Simulation summary

Ga3PAs2 [P63mc]; HSE06@PBE; calculated min. direct gap: 1.500 eV
ZrTi3O8 [C222], +3% biaxial strain in the (010) plane, other dimensions held; GFN1-xTB (tight binding); calculated min. direct gap: 1.729 eV
Na2NbBiO6 [R-3]; revPBE; calculated min. direct gap: 1.272 eV
SnO, sheet, +3% uniaxial strain along a shortest lattice vector, other dimensions held; DFT (PBEsol); calculated min. direct gap: 2.921 eV
GaAl2B2N5 [Cm]; r2SCAN meta-GGA; calculated min. direct gap: 3.572 eV
WMoSe4 [P-6m2]; DFT-LDA; calculated min. direct gap: 1.387 eV; vs lab value: WMoSe4 (alloy, P63/mmc): smallest direct gap = 1.56 eV (optical absorption at room temperature)
Sc3GaO6 [R3]; GLLB-SC; calculated min. direct gap: 7.350 eV
Ga7AlN8 [P3m1], +2% biaxial strain in the (0001) plane; DFT (PBEsol); calculated min. direct gap: 1.870 eV
InGaP2 [P3m1], -1.5% biaxial strain in the (10-10) plane; DFT (PBE); calculated min. direct gap: 0.591 eV; vs lab value: unstrained Ga0.5In0.5P (alloy, F-43m): band gap = 1.85 eV (direct)
hexagonal barium titanate [P6_3/mmc], +2% uniaxial strain along [1-100]; HSE06+D3(BJ)-ATM; calculated min. direct gap: 3.212 eV; vs lab value: unstrained BaTiO3 (P4mm): smallest direct gap = 3.05 eV (298 K, optical absorption)
CaBi2SnO6 [R-3], +1.5% biaxial strain in the (0001) plane, other dimensions held; HSE06 hybrid DFT; calculated min. direct gap: 4.149 eV
Ge3TiO8 [C2/m]; WC; calculated min. direct gap: 1.918 eV
lutetium tantalate [P-4m2], at 3 GPa; GW (G₀W₀@PBE) (remark: doubtful: the step to a band edge, which was taken from another method's bands, may not hold here); calculated min. direct gap: 2.485 eV
SrCaTi2O6 [I4mm]; DFT (PBEsol); calculated min. direct gap: 2.013 eV
α-cristobalite silica; r2SCAN meta-GGA; calculated min. direct gap: 6.103 eV; vs lab value: SiO2 (P42/mnm): optical gap = 8.75 eV (single crystal, 290 K, optical absorption threshold)
Ga3AlP4 [Amm2], at 6 GPa; GW (G₀W₀@PBEsol); calculated min. direct gap: 2.034 eV